When Ti₂TaSiC₄ (space group No. 156) (-2.4% uniaxial strain along [0001]) is calculated with DFT-LDA, the volume is 12.2 Å³/atom.
When MnNb₂Ta (space group No. 71) is calculated with r²SCAN, the lattice constant a is 3.167 Å, the lattice constant b is 4.426 Å, the lattice constant c is 9.197 Å, the density is 10.86 g/cm³ and the mean distance to the nearest neighbour is 2.700 Å.
We ran GGA-PBEsol on ordered In₀.₅Ga₀.₅As (space group No. 156) and found that its volume is 25.4 Å³/atom.
When TiBaLi₂O₄ (space group No. 121) is calculated with GGA-PBEsol, the bulk modulus is 81 GPa.
We ran PBEsol+U on ordered PbTi₀.₅Hf₀.₅O₃ (space group No. 99) and found that its hole mass (harmonic mean over directions) is 0.518 m_e.
We ran DFT-LDA on SbAsP₆ (space group No. 146) and found that its bulk modulus is 44 GPa.
When TaVMoIr (space group F-43m) is calculated with PET-OMat-S (machine-learned potential), the lowest optical phonon at the zone centre (negative if imaginary) is 139.6 cm⁻¹.
When Mo₃Nb₂Hf (space group No. 65) is calculated with r²SCAN, the volume is 17.1 Å³/atom.
We ran SevenNet-l3i5 (machine-learned potential) on Sr₂SiF₈ (space group No. 12) (+1% uniaxial strain along [001]) and found that its lowest optical phonon at the zone centre (negative if imaginary) is 76.38 cm⁻¹.
We ran PET-MAD-S 1.6 (machine-learned potential) on Al₂ZnW (space group No. 119) (at 10 GPa) and found that its volume is 13.7 Å³/atom.
We ran HSE on ZnCu₂I₄ (space group No. 111) and found that its lowest optical phonon at the zone centre (negative if imaginary) is 48.34 cm⁻¹.
When L10 PdCo is calculated with r2SCAN+SOC, the density of states within about 0.2 eV of the Fermi level is 0.813 states/eV per atom, the largest spin moment on one atom is 2.125 μB and the largest orbital moment on one atom, in size is 0.094 μB. Experimentally, PdCo (alloy, Fm-3m) has an ordered moment of 2 μB (for Co, neutron diffuse scattering).
When antifluorite Mg2Ge (space group Fm-3m) is calculated with HSE, the formation energy is -0.32 eV/atom. Experimentally, Mg2Ge (Fm-3m) has a formation enthalpy of -120 kJ/mol (most negative of the published measurements).
When anatase TiO2 (space group I41/amd) (+3% shear strain between [100] and [001]) is calculated with GGA-PBEsol (remark: without LO-TO splitting), the highest zone-center phonon frequency is 620 cm-1. Experiment gives unstrained TiO2 (anatase, I41/amd) a highest zone-centre phonon of 639 cm⁻¹ (powder, Raman).
We ran TM on In₄NP₂Sb (space group No. 156) and found that its volume is 24.6 Å³/atom.
When SbInF₆ (space group No. 148) (on the lattice of SbRhF6) is calculated with HSE (remark: doubtful: it relaxed to a cell whose proportions differ from the given one's by over 8%), the calculated smallest direct gap is 4.818 eV.
When AuGeP (space group No. 160) is calculated with r²SCAN, the calculated band gap is 0.00 eV.
When SnNa₂BeS₄ (space group No. 82) is calculated with r²SCAN, the calculated band gap is 2.90 eV.
When TaLuP₂ (space group No. 194) is calculated with r²SCAN, the density of states within about 0.2 eV of the Fermi level is 0.053 states/eV per atom.
When Ga4P2AsSb (space group P3m1) is calculated with GGA-PBEsol, the formation energy is -0.25 eV/atom.
We ran r²SCAN on GaIn₄ScN₆ (space group No. 12) and found that its hole mass (harmonic mean over directions) is 0.641 m_e.
We ran GGA-PBEsol on Ga₂LaBaO₆ (space group No. 225) and found that its lowest optical phonon at the zone centre (negative if imaginary) is -152.0 cm⁻¹.
When PdSe₂Br₆ (space group No. 2) (at 3 GPa) is calculated with r2SCAN+D3(BJ), the longest distance from Pd to its first shell of neighbours is 2.453 Å and the change in volume is -14.29 %.
We ran GGA-PBEsol on Al₂In₃N₂As₃ (space group No. 160) and found that its volume is 20.5 Å³/atom.
When HfZrC (space group P3m1) is calculated with PET-OMAD-S (machine-learned potential), the shear modulus (Hill average) is 48.79 GPa, the Young's modulus (Hill average) is 129.1 GPa, the elastic constant C11 is 259.4 GPa, the elastic constant C12 is 63.87 GPa, the elastic constant C13 is 54.17 GPa and the elastic constant C33 is 235.0 GPa.
When AlNi₂Mg (space group No. 123) is calculated with r²SCAN, the density is 5.598 g/cm³, the mean distance to the nearest neighbour is 2.533 Å, the lattice constant a is 4.173 Å, the lattice constant c is 2.874 Å and the mean distance from the Ni site to its 8 nearest neighbours is 2.533 Å.
When Au3GaBi2 (space group I4/mmm) is calculated with HSE, the formation energy is 0.04 eV/atom.
We ran GGA-PBEsol on PtWZr₆ (space group No. 139) (-0.8% uniaxial strain along [110]) and found that its volume is 19.9 Å³/atom.
We ran r²SCAN on RuV₃ (space group No. 71) (remark: without LO-TO splitting) and found that its highest zone-center phonon frequency is 318 cm-1.
We ran GGA-PBEsol on BeCsP (space group No. 194) (remark: doubtful) and found that its static dielectric constant is 13.2.
When GaBeB (space group No. 216) is calculated with r2SCAN+SOC, the density of states within about 0.2 eV of the Fermi level is 0.034 states/eV per atom.
When Bi₂Hg₃I₂ (space group No. 2) is calculated with rVV10 (remark: doubtful: it relaxed to a cell whose proportions differ from the given one's by over 8%), the formation energy is -0.24 eV/atom.